DFT results

| Compound | Space group | Case | Method | Remark | Result | observed |
|---|---|---|---|---|---|---|
| monoclinic LaAsP2 | C2/m, No. 12 | +3% (010) biaxial strain | GGA-PBEsol | - | unit-cell parameter a 9.354 Å; cell length b 7.119 Å; c 5.546 Å; crystallographic density Dx 5.367 g/cm^3; average nearest-neighbor distance 2.518 Å; minimum distance from P to its nearest neighbors 2.312 Å | - |
| zinc-blende ZnTe | - | -3% (110) biaxial strain | PBEsol+D3(BJ) | - | V/N 25.8 A^3/atom | unstrained ZnTe (F-43m): volume 28.22 Å³/atom (diffraction) |
| orthorhombic ordered Sc0.5Al0.5N | Pmn21, No. 31 | ordered Pm structure with 50% unlike-atom pairs | HSE | doubtful: it includes the strain energy of another functional's geometry | total-energy difference E − E(ordered P3m1) -57.23 meV atom⁻¹ | - |
| Zr5Te2Se2 | C2/m | +1% biaxial strain in the (100) plane | LDA | - | V/N 22.5 A^3/atom | - |
| tetragonal NiCo2Si6 | I4/mmm, No. 139 | - | GFN1-xTB (tight binding) | - | V/N 14.0 A^3/atom | - |
| trigonal LuY2LaO6 | P3m1, No. 156 | - | WC | - | calculated Eg 3.83 eV | - |
| LaNi2Zn | P63/mmc | +2.4% biaxial strain in the (0001) plane, other dimensions held | GGA-PBEsol | - | average nearest-neighbor distance 2.635 Å; minimum distance from La to its nearest neighbors 2.975 Å; longest La bond length in the first coordination shell 3.398 Å | - |
| tetragonal AuInO | P-42m, No. 111 | - | GGA-PBEsol | - | lowest q = 0 optical phonon frequency ν_opt (minus sign if imaginary) -61.91 cm^-1 | - |
| tetragonal BST 50/50 | P4/mmm, No. 123 | - | MS2 | doubtful | hole effective mass (harmonic mean over directions) 1.177 m_e | - |
| trigonal SnCdCu2O4 | P312, No. 149 | - | MACE-MPA-0 (machine-learned potential) | - | K0 102 GPa | - |
| hexagonal zinc monoxide | P63mc, No. 186 | - | GGA-PBE | - | hole effective mass (harmonic mean over directions) 0.369 m_e | ZnO (wurtzite, P63mc): hole mass 0.59 m_e |
| NiZnMn4O8 | C2/m | - | PBE+U | - | ΔHf -1.73 eV/atom | - |
| hexagonal Al3Nb2Ti3 | P63/mcm, No. 193 | +1.5% (10-10) biaxial strain | GGA-PBEsol | - | density of states N(E) averaged over approximately EF ± 0.4 eV 0.886 states/eV per atom; energy relative to the unstrained structure 2.511 meV atom⁻¹; ⟨σ∥⟩ (tension positive) 2.244 GPa | - |
| triclinic HgZnCd2Mg2Te6 | P1, No. 1 | - | r²SCAN | - | ΔHf -0.66 eV/atom | - |
| SrC2N2Se2 | C2/c | -3.6% uniaxial strain along [001], other dimensions held | GGA-PBEsol | - | energy relative to the unstrained structure 4.379 meV atom⁻¹; uniaxial stress (tension positive) -1.892 GPa | - |
| orthorhombic MgB2C2 | Pnnm, No. 58 | - | MACE-MPA-0 (machine-learned potential) | - | V/N 9.1 A^3/atom | - |
| rhombohedral Sn2Si3C2Ge3 | R3m, No. 160 | - | r²SCAN | - | density of states N(E) averaged over approximately EF ± 0.2 eV 0.136 states/eV per atom | - |
| rhombohedral NbTaNa2O6 | R3, No. 146 | +3% (0001) biaxial strain | GGA-PBE | - | V/N 12.8 A^3/atom | - |
| rhombohedral Al3In4P3As4 | R3m, No. 160 | - | PBE+D3 | - | hole effective mass (harmonic mean over directions) 0.160 m_e | - |
| tetragonal AISe | - | - | GGA-PBE | without LO-TO splitting | highest-frequency Γ mode without LO–TO splitting 192 cm^-1 | highest zone-centre phonon 219 cm⁻¹ (single crystal, polarised far-infrared reflectivity at room temperature) |
| orthorhombic distrontium copper trioxide | Immm, No. 71 | +0.75% [010] uniaxial strain | GGA-PBEsol | - | V/N 14.3 A^3/atom | unstrained Sr2CuO3 (Immm): volume 14.54 Å³/atom (diffraction) |
| tetragonal ordered Ge0.75Sn0.25 | P-4m2, No. 115 | +1% (100) biaxial strain | GGA-PBE | - | c 6.063 Å; crystallographic density Dx 5.126 g/cm^3; average nearest-neighbor distance 2.575 Å; minimum distance from Ge to its nearest neighbors 2.541 Å; longest Ge bond length in the first coordination shell 2.673 Å; relative change in the (100) interplanar spacing -0.544 % | - |
| monoclinic ordered ZnS0.5Se0.5 | Cm, No. 8 | - | MACE-MPA-0 (machine-learned potential) | - | ΔHf -0.76 eV/atom | - |
| tetragonal ordered MgS0.5Se0.5 | P-4m2, No. 115 | - | PBE0@PBE | - | calculated Eg (direct) 4.492 eV | - |